GGA-PBEsol predicts that orthorhombic Na2NiO2 (Immm) ([100] axis strained uniaxially by +1%) has a volume of 12.2 Å³ per atom. Experiment gives unstrained Na2NiO2 (Cmc21) a volume of 11.84 Å³/atom (diffraction). SevenNet-l3i5 (machine-learned potential) gives AlGaAs2 (P4/mmm) a volume of 19.0 Å³ per atom. r²SCAN predicts that trigonal Mg2GeO4 (magnesium orthogermanate) (P-3m1) has a volume of 10.9 Å³ per atom. As measured, Mg2GeO4 (Fd-3m) has a volume of 10.01 Å³/atom (diffraction). GGA-PBEsol gives PbZnSSe (R3m) a volume of 22.0 Å³ per atom. GGA-PBEsol predicts that trigonal CuInO2 (copper indium oxide) (P3m1) has a volume of 13.6 Å³ per atom. Experiment gives CuInO2 (R-3m) a volume of 13.60 Å³/atom (diffraction). r²SCAN gives hexagonal Rh5B4 (P63/mmc) a volume of 10.8 Å³ per atom. Measurements on it find a volume of 10.72 Å³/atom (diffraction). GGA-PBE gives tetragonal MnPtNi6 (P4/mmm) (under 5 GPa) a volume of 11.5 Å³ per atom. PET-MAD-S 1.6 (machine-learned potential) predicts that MgSbF5 (P21/c) has a volume of 13.6 Å³ per atom. DFT-LDA predicts that Na4Mg2SeS3 (Fmm2) (+3% uniaxial strain along [010]) has a volume of 24.8 Å³ per atom. MACE-MPA-0+D3(BJ) (machine-learned potential) predicts that anti-Ruddlesden-Popper Sr4Sb2O (I4/mmm) has a volume of 29.8 Å³ per atom. GGA-PBEsol predicts that hexagonal MnFeAs (P-62m) (+1% (0001) biaxial strain) has a volume of 12.5 Å³ per atom. In experiments on unstrained MnFeAs (P-62m), the volume is 13.38 Å³/atom (diffraction). GGA-PBEsol predicts that cubic ZrN (zirconium nitride) (Fm-3m) (under 10 GPa) has a volume of 11.4 Å³ per atom. Experimentally, ZrN (Fm-3m) at ambient pressure has a volume of 11.99 Å³/atom (diffraction). SevenNet-0 (machine-learned potential) gives tetragonal InBAl2N4 (P-42m) a volume of 10.5 Å³ per atom. PET-OMat-S (machine-learned potential) predicts that tetragonal ordered Ba1.5Sr1.5GeS (P-4m2) has a volume of 38.9 Å³ per atom. GGA-PBE predicts that orthorhombic NbSnSi4Ge6 (C222) has a volume of 23.8 Å³ per atom. GGA-PBE gives GaN (gallium nitride) ([0001] axis strained uniaxially by +2%) a volume of 12.1 Å³ per atom. Experimentally, unstrained GaN (P63mc) has a volume of 11.52 Å³/atom (diffraction).